| Crystal | Space group | Case | Method | Volume [Å³/atom] | measured |
|---|---|---|---|---|---|
| Na₂CuP | #62 | - | r²SCAN | 22.0 | Na2CuP (Cmcm): volume = 20.05 Å³/atom (diffraction) |
| Y₄PtTe₅ | #12 | - | r2SCAN+rVV10 | 32.9 | - |
| Zr₂O | #162 | - | r²SCAN | 15.9 | - |
| LiZr₃Zn₄ | #229 | - | r²SCAN | 17.9 | - |
| Cu5Be10Co3Ga2O10 | P3m1 | - | r²SCAN | 8.8 | - |
| CsCu₆O₈ | #137 | - | r²SCAN | 21.2 | - |
| SrNd₂Ga₂O₇ | #63 | - | r²SCAN | 12.5 | - |
| Fr₂O | #62 | - | r2SCAN+rVV10 | 33.4 | - |
| Sc4SbAs3 | Pmm2 | no spin | r2SCAN+rVV10 | 22.0 | - |
| Zn2GeO4 | P4122 | - | r²SCAN | 10.4 | Zn2GeO4 (R-3): volume = 13.41 Å³/atom (diffraction) |
| V₄Si₅As₃ | #99 | - | r²SCAN | 14.1 | - |
| Li₁₂WMo₅O₂₄ | #1 | - | HSE06 | 13.6 | - |
| ZrGe | #225 | spin-paired calculation | r²SCAN | 20.5 | - |
| orthorhombic Ag₂SO₄ | - | - | r2SCAN+rVV10 | 13.4 | volume = 13.40 Å³/atom (diffraction) |
| GdSb₁₂As₁₁Te₃₆ | #8 | - | r2SCAN+rVV10 | 31.5 | - |
| SiB6CP6 | R3m | - | r2SCAN+rVV10 | 11.5 | - |